Calculated properties

compound  symmetry  functional  cell volume per atom [Å³/atom]  measured
Cu2MgSr  No. 59  r²SCAN  22.9  -
SrLaAgTe2Se  Cmcm  r2SCAN+rVV10  30.4  -
O8V4Yb  No. 14  r2SCAN+U  10.8  volume 10.67 Å³/atom (250 K, diffraction)
Ga2NiPt  No. 12  r²SCAN  14.8  -
Am6Ge2MnS14  No. 143  r²SCAN  22.4  -
GaLaO5Ti  No. 15  r²SCAN  12.8  -
Ag2Ga13  No. 166  r²SCAN  19.2  -
BaNi2Ga  R-3m  r²SCAN  20.8  -